formula  space group  system  experiment  functional  result
ordered Bi2Te1.5S1.5  Pmn21  -  Bi2Te1.5S1.5 (alloy, R-3m): band gap 0.2 eV (ARPES at 10-80 K)  optB88-vdW  calculated smallest direct gap 0.804 eV
CsNa2BN2  I4/mmm  -  -  DD-r2SCANH  calculated smallest direct gap 4.772 eV
SiC  P3m1  -1.5% strain applied along the [11-20] axis  unstrained SiC (3C, F-43m): smallest direct gap 6.0 eV (298 K)  HISS  calculated smallest direct gap 4.407 eV; energy relative to the unstrained cell 3.869 meV/atom; uniaxial stress, positive in tension -8.241 GPa
BaMg2O3  Immm  +1.6% biaxial strain in (100), no Poisson relaxation  -  PBE0  calculated smallest direct gap 5.497 eV